## AuPtSr$_2$ (Fm-3m, No. 225)
r²SCAN+rVV10 results
current spin polarization (I$_{maj}$ − I$_{min}$)/(I$_{maj}$ + I$_{min}$): 0.00 %
rms electron velocity at the Fermi level: 7.32 10⁵ m/s
lowest plasma frequency ω$_p$ along any direction: 5.30 eV
resistivity scaling figure of merit ρ$_0$ × λ: 14.1 10⁻¹⁶ Ω m²
minimum ρλ over the transport axes: 14.1 10⁻¹⁶ Ω m²
resistivity–mean free path product along the least favorable axis: 14.1 10⁻¹⁶ Ω m²

## Ga$_2$GeN$_4$Zn (Pmn2$_1$, No. 31), temperature: 300, grain: 20
r2SCAN results
largest eigenvalue of κ$_{lat}$ (r2SCAN, phonon BTE, T = 300 K): 93.85 W/(m K)
isotopically pure average lattice thermal conductivity at 300 K (r2SCAN, BTE): 98.41 W/(m K)
four-phonon contribution to the total scattering rate of heat-carrying phonons at 300 K (BTE, r2SCAN): 3.6 %
thermal-conductivity-weighted median phonon mean free path at 300 K from r2SCAN BTE calculations: 540.4 nm
r2SCAN-BTE κ$_l$ ∥ a at 300 K: 88.61 W/(m K)
r2SCAN lattice thermal conductivity κ$_L$ in the b direction at 300 K from the phonon Boltzmann equation: 88.19 W/(m K)

## FeMn$_{15}$NO$_{34}$ (P1, No. 1)
r²SCAN+U results
bulk modulus: 140 GPa

## PbIn8O8 (Fm-3m)
PBEsol results
bulk modulus: 90 GPa

## AlBe$_4$Pt (F-43m, No. 216), (331) surface
r2SCAN results
surface energy per unit area: 1.69 J m⁻²

## O$_5$Sc$_6$ (C2/m, No. 12)
anisotropic Eliashberg theory in PBEsol results
anisotropic Eliashberg T$_c$: 2.3 K

## TaSbO5 (Cc)
r2SCAN results
total magnetic moment per atom: 0.00 μ_B/atom

## magnesium antimonide (P-3m1, No. 164), temperature: 300
Boltzmann equation in r²SCAN+rVV10 results
average lattice thermal conductivity at 300 K (r2SCAN+rVV10): 1.57 W/(m K)
lattice thermal conductivity along the least conductive direction at 300 K (BTE, r2SCAN): 1.55 W/(m K)
max-to-min anisotropy ratio of the phonon thermal conductivity at 300 K from r²SCAN BTE calculations: 1.03
mean fractional phonon linewidth at T = 300 K from r²SCAN Boltzmann transport calculations: 6.00 %
proportion of κ$_L$ due to wave-like phonon tunnelling at 300 K (Boltzmann equation, r2SCAN): 9.00 %
measured: thermal conductivity = 2.08 W/(m K) (295 K)